With optB86b-vdW, we obtain for Cd3Co2FeRh3Sc3 (#44) (remark: doubtful: it includes the strain energy of another functional's geometry) an energy of mixing from ScRhFeCd and ScRhCoCd in the F-43m structure of -7.617 meV/atom.

With PBEsol, we obtain for AlW (#227) an elastic constant C44 of 136.6 GPa and a Poisson's ratio (Hill average) of 0.377.

With PET-MAD-S 1.6 (machine-learned potential), we obtain for F6SrTi (#225) a bulk modulus of 57 GPa.

Calculations on CNSn2Zr4 (#164) with LDA yield a volume of 16.8 Å³/atom.

With PBEsol, we obtain for AgNRuSr2 (#123) a bulk modulus of 72 GPa.

With r2SCAN+D3(BJ), we obtain for Al2IBr (C2/m) (remark: without LO-TO splitting) a highest zone-center phonon of 497 cm-1.

With LDA, we obtain for IrTa (#123) (+1.5% strain along [100], no Poisson relaxation) a density of states within about 0.2 eV of the Fermi level of 0.723 states/eV per atom, a mean Fermi velocity of 6.475 10⁵ m/s, an energy relative to the unstrained cell of 5.338 meV/atom and a uniaxial stress, positive in tension of 7.121 GPa.

With r²SCAN, we obtain for Ge4TaV (#12) (at 20 gigapascals) a lowest optical phonon at the zone centre (negative if imaginary) of 160.1 cm⁻¹.

With PBEsol, we obtain for AlPS4 (#82) an elastic constant C13 of 23.11 GPa, an elastic constant C33 of 40.57 GPa, an elastic constant C44 of 26.71 GPa, a Poisson's ratio (Hill average) of 0.225, a longitudinal speed of sound in a polycrystal of 4.428 km/s and a transverse speed of sound in a polycrystal of 2.638 km/s.

With r²SCAN, we obtain for Au2InPd2Sb (P-4m2) a formation energy of -0.19 eV/atom.

Calculations on AgAuCuVTe4 (P222) with PBEsol (remark: doubtful) yield a mean electronic relative permittivity of 11.72 and a long-wavelength refractive index (mean over directions) of 3.424.

With HSE06, we obtain for Si2TiW (#99) a density of states within about 0.2 eV of the Fermi level of 0.342 states/eV per atom and a mean Fermi velocity of 7.020 10⁵ m/s.

Calculations on GaInSe4Zn (#82) with N12 (remark: doubtful) yield a mean electronic relative permittivity of 7.506 and a long-wavelength refractive index (mean over directions) of 2.740.

Calculations on MoF5 (C2/c) with BEEF-vdW yield a volume of 15.2 Å³/atom. In the lab, MoF5 (C2/m) shows a volume of 14.65 Å³/atom (diffraction).

With r2SCAN+SOC, we obtain for F4InSc (#15) (remark: doubtful: it includes the strain energy of another functional's geometry) a formation energy of -3.45 eV/atom.

With PBEsol+DMFT, we obtain for RhW (#51) a theoretical band gap of 0.00 eV. Experimentally, RhW (phase not stated) has a band gap of 0 eV (a metal, no gap).

With r2SCAN+D3(BJ), we obtain for BaBi2Na2Sr (#115) (remark: without LO-TO splitting) a highest zone-center phonon of 159 cm-1.

With HSE06, we obtain for MgO4Rb2Si (#121) a theoretical band gap of 5.38 eV.

Calculations on BeO2 (#205) with TPSS (remark: doubtful: it includes the strain energy of another functional's geometry) yield a formation energy of -1.46 eV/atom.

With r²SCAN, we obtain for Ba3SrNb2O9 (P-3m1) a lattice constant a of 5.958 Å, a lattice constant c of 7.644 Å, a density of 5.860 g/cm³, a mean distance to the nearest neighbour of 2.173 Å, a shortest distance from Sr to its first shell of neighbours of 2.394 Å and a longest distance from Sr to its first shell of neighbours of 2.394 Å.

With HSE06, we obtain for Ir3LaNi2 (#191) (remark: doubtful: it includes the strain energy of another functional's geometry) a formation energy of -0.41 eV/atom.

Calculations on AgAuC2Ir2Y4 (#139) with PET-OMat-S (machine-learned potential) yield a formation energy of -0.67 eV/atom.

Calculations on MoRu2Si (#123) with PET-OMAD-S (machine-learned potential) yield an elastic constant C44 of 156.3 GPa, a Poisson's ratio (Hill average) of 0.289, a longitudinal speed of sound in a polycrystal of 6.664 km/s, a transverse speed of sound in a polycrystal of 3.632 km/s and an elastic Debye temperature of 509.5 K.

Calculations on Cl4F2KRbSi (#8) with r²SCAN yield an electron effective mass of 0.63 m_e.